First-principles data

BiSbSeTe₂, V_Sb⁰ (next to 2 Se and 4 Te) in a sheet, 20-atom supercell by LDA (remark: doubtful) => WF 5.29 eV
ordered Al₀.₅In₀.₅N (P4̄m2) by PET-OMat-S (machine-learned potential) => compression modulus 152 GPa
Ruddlesden–Popper CdCs₂Cl₄ (I4/mmm), (100) surface plane, 10.8 Å thick film by GGA-PBE => electron affinity 2.83 eV
MoSTe (R3m), sheet, 2 layers by LDA (remark: doubtful) => WF 3.55 eV
Ni2MnIn (Fm-3m) by GGA-PBEsol => average DOS within approximately ±0.2 eV of the Fermi level 0.666 states/eV per atom, average electron speed at the Fermi level 4.566 10⁵ m/s, spin polarization near E_F -31.74 %, maximum local spin moment 3.354 μB; vs observed: ordered moment = 3.7 μB (for Mn, 15 K, XMCD)
Sn₃AgIn₄Au₂ (Amm2) by GGA-PBEsol => formation energy per atom -0.02 eV/atom
SnPbSeTe (R3m), (112̄0) surface plane, 6.6 Å thick film by HSE06@PBE => calculated direct band gap 1.108 eV
ordered WS₁.₅Se₀.₅ (P3m1), S_Se⁰, 24-atom supercell by rev-vdW-DF2 => average outward movement of the atoms coordinating the defect site -0.020 Å, maximum displacement of a host atom from its unrelaxed position 0.020 Å
WSSe (R3m) by PET-MAD-S 1.6+D3(BJ) (machine-learned potential) => formation energy per atom -0.82 eV/atom
ordered W₀.₅Mo₀.₅S₂, 2D sheet by HSE => calculated largest gap near E_F 2.287 eV, calculated electronic gap between occupied and empty levels 2.287 eV
Pb8SeS3Te4 (R-3m) by MACE-MPA-0 (machine-learned potential) => VRH shear modulus G 21.57 GPa, polycrystalline Young's modulus (Hill) 55.18 GPa, elastic stiffness c11 68.71 GPa, elastic stiffness c12 23.82 GPa, elastic stiffness c13 32.34 GPa, elastic stiffness c33 60.32 GPa
TiO₂ (Pnma), (001) surface plane, 4.5 Å thick film by GGA-PBE => calculated direct band gap 2.185 eV; vs observed: bulk TiO2 (anatase, I41/amd): smallest direct gap = 3.98 eV (experiment quoted from earlier work)
HfTiZr2O8 (P-1) by vdW-DF-cx (remark: doubtful: it includes the strain energy of another functional's geometry) => formation energy per atom -3.49 eV/atom
NiW₂ (I4/mmm), (101) surface plane, 8.9 Å thick film by GGA-PBEsol => WF 4.08 eV
V2ClF2Br3, sheet by WC => maximum local spin moment 1.972 μB
orthorhombic PdSi, (100) surface plane, 8.3 Å thick film by GGA-PBEsol => WF 4.94 eV
Ni₂Pd₄Ge₃ (Amm2) by r²SCAN (remark: doubtful: the k-mesh, or the interpolation on it, may be too coarse) => average DOS within approximately ±0.4 eV of the Fermi level 0.294 states/eV per atom
Ga₃Fe (P4₂/mnm), (001) surface plane, 6.6 Å thick film by GGA-PBEsol (remark: doubtful: it includes the strain energy of another functional's geometry) => surface energy 1.92 J/m²
ordered ScZnIn₀.₅Ga₀.₅O₄ (Cm) by HSE06+D3(BJ)-ATM => calculated largest gap near E_F 3.469 eV, calculated electronic gap between occupied and empty levels 3.469 eV
Bi₃Se₄ (R3̄m), 2D sheet, 1 ML by r2SCAN+D4 => average DOS within approximately ±0.2 eV of the Fermi level 0.337 states/eV per atom
rhombohedral Sb, (112̄0) surface plane, 15.1 Å thick film by GGA-PBE (remark: doubtful: it includes the strain energy of another functional's geometry) => surface energy 0.36 J/m²
PtPb4 (Ccce), (001) surface, 10.0 Å film by GGA-PBEsol => surface energy 0.64 J/m²
SbBN₂ (P3m1), S_N (site 4 of 4), sublattice concentration 1/16 by rev-vdW-DF2 (remark: doubtful) => average DOS within approximately ±0.4 eV of the Fermi level 0.133 states/eV per atom
SnZnSb₂, (110)-oriented slab, thickness ≈ 9 Å by GGA-PBE => ionization potential 4.27 eV
GeGa₂Te₄ (R3m), 2D sheet, 2-layer slab by r²SCAN (remark: doubtful) => WF 4.89 eV
HfBaN₂ (R3m), (112̄0) surface plane, 7.3 Å thick film by HSE => ionization potential 3.44 eV
ordered Sn₀.₅Ge₀.₅O₂ (P2₁/c) by RPBE => calculated E_gap 0.90 eV
MnP-type PtGe, (010) surface plane, 5.6 Å thick film by GGA-PBEsol => average nearest-neighbor distance 2.459 Å, z_max − z_min of the slab's atomic positions 3.743 Å, closest atom–atom distance 2.436 Å
ordered InP₀.₆As₀.₄ (R3m) by GGA-PBEsol => formation energy per atom -0.19 eV/atom
SnGe3O8 (C2/m) by GW (G0W0@PBE) => calculated E_gap 3.11 eV
ordered Sc₀.₅In₀.₅N (R3̄m), Ge_In, -2% biaxial strain in the (0001) plane (cubic {111}), 1 in 7 substituted by SevenNet-0 (machine-learned potential) => substitutional energy 0.92 eV
NaHg (Cmcm), (001) surface, 10.7 Å film by GGA-PBE => average DOS within approximately ±0.2 eV of the Fermi level 0.368 states/eV per atom